First-principles data

When RhAsTe (Pca2_1, orthorhombic) is calculated with r²SCAN+rVV10, the volume per atom is 20 Å³/atom.

We ran GGA-PBE on CaLaON (P2_1/c, monoclinic) and found that its volume per atom is 17 Å³/atom.

When CsPS3 (Immm) is calculated with r²SCAN, the volume per atom is 32 Å³/atom.

When KVWCl6 (P-6, hexagonal) is calculated with r²SCAN+U+rVV10, the volume per atom is 28 Å³/atom.

We ran GGA-PBE on Na4(BO3)Cl (R3m, rhombohedral) and found that its volume per atom is 19 Å³/atom.

When Ca3Ag2Zn2P4 (P-3m1) is calculated with r²SCAN+rVV10, the volume per atom is 20 Å³/atom.

We ran r²SCAN on EuTa2O6 (P4/mmm, tetragonal) and found that its volume per atom is 14 Å³/atom. Experiment gives EuTa2O6 (Pmmm) a volume of 13.02 Å³/atom (diffraction).

We ran r²SCAN on LiNpO4 (C2/m, monoclinic) (spin polarisation off) and found that its volume per atom is 12 Å³/atom.

When TlBiGe3Te5 (R3m, rhombohedral) is calculated with r²SCAN+rVV10, the volume per atom is 30 Å³/atom.

We ran r²SCAN on Li2SiF6 (P321, trigonal) and found that its volume per atom is 10 Å³/atom.

When CoRuCl6 (R-3, rhombohedral) is calculated with r²SCAN+U, the volume per atom is 21 Å³/atom.

We ran r²SCAN on Cs2Cu3S4 (Fmmm, orthorhombic) and found that its volume per atom is 26 Å³/atom.